Task: estimate the optB88-vdW result for B$_{4}$N$_{3}$P in Cm, monoclinic ((001) biaxial strain, ε$_{∥}$ = +1.5%, ε$_{⊥}$ = 0).
Answer: mean electron effective mass 0.46 m_e

Task: estimate the PBEsol result for Cs$_{2}$I$_{6}$TiW in P$\bar{3}$m1, trigonal.
Answer: formation energy -0.86 eV/atom

In experiments on Cd0.2Zn0.8Se (alloy, zincblende, F-43m), the band gap is 2.37 eV (film, 300 K, spectroscopic ellipsometry).
Task: estimate the LDA result for CdZn4Se5 in I-4m2 (-1.2% biaxial strain in the (001) plane).
Answer: computed smallest direct gap 0.943 eV

Q: What does rev-vdW-DF2 give for AlB2N3 in Cmcm (at 2 GPa)?
A: The lattice constant a is 2.670 Å, the lattice constant b is 14.36 Å, the lattice constant c is 6.232 Å, the density is 2.520 g/cm³, the mean distance to the nearest neighbour is 1.488 Å and the shortest distance from Al to its first shell of neighbours is 1.719 Å.

Q: What does optB88-vdW give for HfNTi in Cmmm, orthorhombic?
A: The density of states within about 0.2 eV of the Fermi level is 0.480 states/eV per atom.

Q: What does PBEsol give for cubic AlLaO3 in Pm-3m (+3% uniaxial strain along [110])?
A: The hole mass (harmonic mean over directions) is 0.916 m_e, the energy relative to the unstrained cell is 9.783 meV/atom and the uniaxial stress, positive in tension is 9.806 GPa.

Q: What does rSCAN give for Ni$_{2}$SSe in P3m1, trigonal?
A: The density of states within about 0.2 eV of the Fermi level is 0.883 states/eV per atom and the mean Fermi velocity is 3.979 10⁵ m/s.

Task: estimate the PBE result for BaCaZr2O6 in Cmmm.
Answer: energy relative to the P4/mmm structure -13.22 meV/atom

Q: What does PBE give for HfTiO4 in P2/c (-0.8% biaxial strain in the (001) plane)?
A: The volume is 11.3 Å³/atom.

Q: What does PBE0@PBE give for Ca$_{2}$F$_{8}$GeSn in P4mm, tetragonal?
A: The computed smallest direct gap is 5.564 eV.

In experiments on CSi (4H, P63mc), the static permittivity is 9.7 (300 K).
Task: estimate the revPBE result for 2H-CSi.
Answer: static dielectric constant 10.6

Q: What does HSE06@PBE give for BiBr3 in P-31m?
A: The computed band gap is 3.32 eV.

Task: estimate the PBE result for V2Se5 in Pbam.
Answer: density of states within about 0.4 eV of the Fermi level 0.689 states/eV per atom

Q: What does PBE give for Co$_{7}$Mo$_{3}$Nb$_{2}$W in R3m, rhombohedral?
A: The net magnetic moment is 0.14 μB/atom.

As measured, ClFPb (P4/nmm) has an optical gap of 4.59 eV (single crystal, transmission edge).
Task: estimate the SCAN result for ClFPb in P6$_{3}$/mmc, hexagonal.
Answer: computed band gap 3.75 eV

Q: What does LDA give for a sheet of Bi2SeTe2?
A: The ionization energy is 5.55 eV.

Q: What does MACE-MPA-0 (machine-learned potential) give for AgAs$_{2}$CoSi$_{2}$ in R3m, rhombohedral?
A: The formation energy is 0.10 eV/atom.

Q: What does PBE give for CoGeNiSi in Pm, monoclinic (+2% [001] uniaxial strain)?
A: The density of states within about 0.2 eV of the Fermi level is 0.366 states/eV per atom, the energy relative to the unstrained cell is 2.510 meV/atom and the uniaxial stress, positive in tension is 3.002 GPa.

Task: estimate the GW (G0W0@PBE) result for Si2GeO6 in C2.
Answer: computed band gap 7.94 eV

Q: What does r2SCAN give for NbWTi2O8 in Cm (-0.5% biaxial strain in the (001) plane)?
A: The density of states within about 0.4 eV of the Fermi level is 0.145 states/eV per atom, the energy relative to the unstrained cell is 0.960 meV/atom and the mean in-plane stress, positive in tension is -2.290 GPa.

Q: What does PET-OMat-S (machine-learned potential) give for IrNi$_{7}$Si$_{8}$ in Cm, monoclinic?
A: The shear modulus (Hill average) is 69.61 GPa, the Young's modulus (Hill average) is 183.8 GPa, the Poisson's ratio (Hill average) is 0.320, the longitudinal speed of sound in a polycrystal is 6.179 km/s, the transverse speed of sound in a polycrystal is 3.177 km/s and the elastic Debye temperature is 457.0 K.

Task: estimate the PET-OMAD-S (machine-learned potential) result for Li2PbNP in P4/mmm.
Answer: lowest optical phonon at the zone centre (negative if imaginary) -107.2 cm⁻¹

Q: What does rev-vdW-DF2 give for AlP$_{2}$Sc in P3m1, trigonal (lattice fixed to that of GaAlP$_{2}$)?
A: The hole mass (harmonic mean over directions) is 1.978 m_e.

Task: estimate the LAK result for Br$_{2}$Cl$_{4}$Cs$_{2}$GeSn in I4/mmm, tetragonal.
Answer: computed smallest direct gap 0.862 eV